{"formula": "AlGa3N2P2", "sg": "P3m1", "case": "neutral Al-on-Ga antisite (site 1 of 3), 32-atom supercell at +2.4% equibiaxial strain parallel to (0001), pure elements as reservoirs", "xc": "PET-OMAD-S (machine-learned potential)", "defect formation enthalpy ΔHf [eV]": -1.09}
{"formula": "Nowotny–Juza AsLiMg", "case": "neutral Mg vacancy, cell size N_atoms = 48", "xc": "DFT (PBE)", "remark": "doubtful: the moment doesn't fit the electron count, so bands are partly filled on this k-mesh", "computed largest Eg near the Fermi energy [eV]": 1.386, "computed E_gap (HOMO-LUMO) [eV]": 0.000}
{"formula": "BaLiP", "sg": "P31m", "case": "C atom occupying a P lattice site (next to 3 Ba and 6 Li), substituted fraction x = 1/9", "xc": "DFT (LDA)", "net spin magnetic moment per cell [Bohr magnetons]": 0.970, "maximum local spin moment [Bohr magnetons]": 0.646}
{"formula": "Cd2HgS2Se(11-20) slab", "sg": "P3m1", "case": "6.4 Å thick", "xc": "MS2", "E_vac − E_CBM [eV]": 4.33}
{"formula": "HfO4Ti(010) slab", "sg": "P21212", "case": "5.1 Å thick", "xc": "DFT (PBEsol)", "VBM depth below vacuum [eV]": 6.77}
{"formula": "PbSnTe2(010) slab", "sg": "C2/m", "case": "6.9 Å thick", "xc": "DFT (PBE)", "⟨dNN⟩ [angstrom]": 3.140, "slab thickness between the outermost nuclei [angstrom]": 4.521, "shortest interatomic distance d_min [angstrom]": 3.102}
{"formula": "GaN(11-20) slab", "sg": "R-3m", "case": "7.9 Å thick", "xc": "DFT (PBEsol)", "WF [eV]": 4.64, "experiment": "GaN (P63mc): work function = 4.1 eV"}
{"formula": "GeLi2PbS4", "sg": "I-42m", "case": "Sb atom occupying a Ge lattice site, substituted fraction x = 1/4", "xc": "DFT (r2SCAN)", "lattice parameter a [angstrom]": 6.564, "unit-cell parameter c [angstrom]": 7.952, "mean distance between the dopant and its 4 nearest neighbours [angstrom]": 2.460, "relative variation of the volume per atom [%]": 2.488}
{"formula": "wurtzite AlP", "sg": "P63mc", "case": "(10-10) surface, 6.7 Å film", "xc": "BLYP", "VBM depth below vacuum [eV]": 5.51}
{"formula": "HgMgTe3Zn", "sg": "P3m1", "xc": "DFT (PBEsol)", "computed band-gap energy [eV]": 0.34}
{"formula": "MoSi4W(110) slab", "sg": "P4/mmm", "case": "6.8 Å thick", "xc": "DFT (PBE)", "WF [eV]": 4.25}
{"formula": "GeSiW(100) slab", "sg": "I4mm", "case": "8.2 Å thick", "xc": "RPBE", "remark": "doubtful: it includes the strain energy of another functional's geometry", "specific surface energy [J m⁻²]": 2.08}
{"formula": "N3NbTaZr", "sg": "Cm", "xc": "DFT (PBE)", "density ρ [g/cc]": 10.10, "⟨dNN⟩ [angstrom]": 2.204, "lattice parameter a [angstrom]": 12.30, "b [angstrom]": 3.043, "unit-cell parameter c [angstrom]": 7.673, "interaxial angle β in the conventional cell [degrees]": 111.1}
{"formula": "Al6MoTi", "sg": "C2/m", "case": "Sn atom occupying an Al lattice site (next to 8 Al, 3 Mo and 1 Ti), substituted fraction x = 1/18", "xc": "MS2", "electronic DOS in a window of about ±0.4 eV centered on the Fermi energy [states/eV per atom]": 0.311}
{"formula": "Cu2GeSe3", "sg": "Cc", "case": "neutral Se vacancy (site 3 of 3), cell size N_atoms = 36", "xc": "hybrid DFT (HSE06)", "computed largest Eg near the Fermi energy [eV]": 0.691, "computed E_gap (HOMO-LUMO) [eV]": 0.691, "experiment": "undoped Cu2GeSe3 (Cc): band gap = 0.81 eV (300 K, optical absorption edge)"}
{"formula": "Br2Pb", "sg": "P3m1", "case": "free-standing 2D crystal, 2-layer-thick film", "xc": "DFT (LDA)", "computed band-gap energy [eV]": 2.51, "experiment": "bulk Br2Pb (Pnma): optical gap = 3.93 eV (8 K, two-photon excitation spectroscopy)"}
{"formula": "delta-NTi(110) slab", "case": "8.9 Å thick", "xc": "MEAM (force field)", "specific surface energy [J m⁻²]": 2.45}
{"formula": "Cd5S2SeTe2", "sg": "Cm", "case": "As atom occupying a Te lattice site (site 2 of 2), substituted fraction x = 1/6", "xc": "DFT (PBEsol)", "remark": "doubtful: it includes the strain energy of another functional's geometry", "energy of substitution [eV]": 0.99}
{"formula": "Al4GaN5", "sg": "C2/m", "xc": "DFT (PBE)", "lattice parameter a [angstrom]": 9.644, "b [angstrom]": 2.907, "unit-cell parameter c [angstrom]": 7.125}
{"formula": "InGa2Al3Te6", "case": "sheet", "xc": "DFT (r2SCAN)", "remark": "doubtful", "VBM depth below vacuum [eV]": 5.29}
{"formula": "Co2NTa4", "sg": "Fd-3m", "case": "neutral C interstitial defect, cell size N_atoms = 28", "xc": "DFT (PBE)", "electronic DOS in a window of about ±0.4 eV centered on the Fermi energy [states/eV per atom]": 0.881, "spin polarization around the Fermi energy [%]": -4.61, "net spin magnetic moment per cell [Bohr magnetons]": 3.758, "maximum local spin moment [Bohr magnetons]": 0.653}
{"formula": "BeCTeTi(11-20) slab", "sg": "R3m", "case": "8.4 Å thick", "xc": "DFT (PBE)", "remark": "doubtful: the cells may differ in a second way, such as a distortion that only some of them made, so their differences needn't come from the stated change", "WF [eV]": 4.06}
{"formula": "HfMoSi(001) slab", "sg": "Pnma", "case": "12.2 Å thick", "xc": "PET-MAD-S 1.6 (machine-learned potential)", "specific surface energy [J m⁻²]": 2.70}
{"formula": "rock-salt TaC", "sg": "Fm-3m", "xc": "revPBE", "electronic DOS in a window of about ±0.2 eV centered on the Fermi energy [states/eV per atom]": 0.308, "⟨vF⟩ [10⁵ m/s]": 9.803}
{"formula": "InGaSSe", "sg": "R3m", "case": "sheet, 3 layers", "xc": "r2SCAN+D4", "remark": "doubtful", "E_vac − E_CBM [eV]": 3.87}
{"formula": "MgO5SnTi", "sg": "Cmc21", "xc": "DFT (PBE)", "electron effective mass [mₑ]": 1.35}
{"formula": "Co2FeSi", "sg": "Fm-3m", "xc": "DFT (PBEsol)", "lattice parameter a [angstrom]": 5.547, "experiment": "a = 5.64 Å (L2_1 Heusler, powder X-ray diffraction)"}
{"formula": "BaHfN2(11-20) slab", "sg": "R3m", "case": "5.5 Å thick", "xc": "DFT (PBEsol)", "VBM depth below vacuum [eV]": 2.81}
{"formula": "BS3Tl(010) slab", "sg": "P21/c", "case": "5.9 Å thick", "xc": "HSE06@PBE", "computed band-gap energy [eV]": 3.09}
{"formula": "SSeW", "sg": "P-3m1", "case": "free-standing 2D crystal, 4-layer-thick film", "xc": "HSE06@PBE", "computed direct band gap [eV]": 2.253, "experiment": "SSeW (alloy, P63/mmc): optical gap = 1.77 eV (1 layer, micro-photoluminescence peak)"}
{"formula": "NbO8TiZr2", "sg": "Pmmm", "xc": "DFT (PBEsol)", "total magnetic moment per atom [μB/atom]": 0.03}
{"formula": "PdAu2Cu3Sn6", "sg": "R3", "xc": "DFT (LDA)", "electronic DOS in a window of about ±0.4 eV centered on the Fermi energy [states/eV per atom]": 0.348}